DFT results

We ran PBE+U on Y₂SbVO₇ (#74) and found that its volume is 12.5 Å³ per atom.
We ran PBE on KAuSeO6 (P312) (at 4 GPa) and found that its lattice constant a is 5.072 Å, its lattice constant c is 5.761 Å, its density is 5.319 g/cm³, its mean distance to the nearest neighbour is 1.937 Å, its shortest distance from Au to its first shell of neighbours is 2.019 Å and its longest distance from Au to its first shell of neighbours is 2.019 Å.
We ran PBEsol on LiAgGa2 (Fm-3m) (on the lattice of LiPdGa2) (remark: without LO-TO splitting) and found that its highest zone-center phonon frequency is 352 cm⁻¹.
When Mg₂Zn₃S₄Se (#160) (+4.5% biaxial strain in the (0001) plane) is calculated with PBEsol, the strain normal to the (0001) plane is -3.511 %.
We ran SCAN on CuSbTe₂ (#160) and found that its density of states within about 0.2 eV of the Fermi level is 0.407 states/eV per atom and its mean Fermi velocity is 4.081 10⁵ m/s.
We ran PBEsol+U on FeAlO₃ (#155) and found that its largest spin moment on one atom is 4.335 μB.
We ran PBEsol on MgZn2O3 (P3m1) (+0.75% biaxial strain in the (10-10) plane) and found that its lattice constant c is 15.63 Å, its density is 4.705 g/cm³, its mean distance to the nearest neighbour is 1.977 Å, its shortest distance from Zn to its first shell of neighbours is 1.979 Å, its longest distance from Zn to its first shell of neighbours is 1.992 Å and its strain normal to the (10-10) plane is -0.810 %.
We ran PBE on ZnCdTe₂ (#160) (remark: doubtful: it includes the strain energy of another functional's geometry) and found that its energy relative to the P-4m2 structure is 6.33 meV/atom.
In experiments on unstrained CdCO3 (R-3c), the volume is 11.39 Å³/atom (diffraction). When otavite (CdCO₃) (-2.4% biaxial strain in the (10-10) plane) is calculated with PBE+D3, the volume is 11.5 Å³ per atom.
We ran PET-MAD-S 1.6 (machine-learned potential) on 14H-SiC (-3.6% biaxial strain in the (0001) plane, other dimensions held) and found that its energy relative to the unstrained cell is 51.31 meV/atom and its mean in-plane stress, positive in tension is -23.93 GPa.
We ran PBE on InGa₃O₆ (#8) (remark: doubtful: it includes the strain energy of another functional's geometry) and found that its formation energy is -1.69 eV per atom.
When a sheet of ScSbSeTe2 is calculated with PBEsol, the mean electron effective mass is 0.23 electron masses.
When ZrWSi₄ (#22) (on the lattice of TiWSi4) is calculated with PBE, the density of states at the Fermi level is 0.285 states/eV per atom.
When tetragonal AgInS₂ (-2% biaxial strain in the (110) plane) is calculated with PBEsol (remark: doubtful: the gap is so narrow that the bands may be inverted), the mean electron effective mass is 0.06 electron masses.
When alpha-GaPO₄ is calculated with PBE, the mean electron effective mass is 0.52 electron masses.
When CdZn₇Te₈ (#160) is calculated with PET-OMAD-S (machine-learned potential), the bulk modulus is 47 GPa.